With DFT-PBEsol, we obtain for zirconium monocarbide (ZrC) (P6/mmm) a V/N of 13 Å³/atom. Experimentally, ZrC (Fm-3m) has a volume of 12.98 Å³/atom (298 K, diffraction).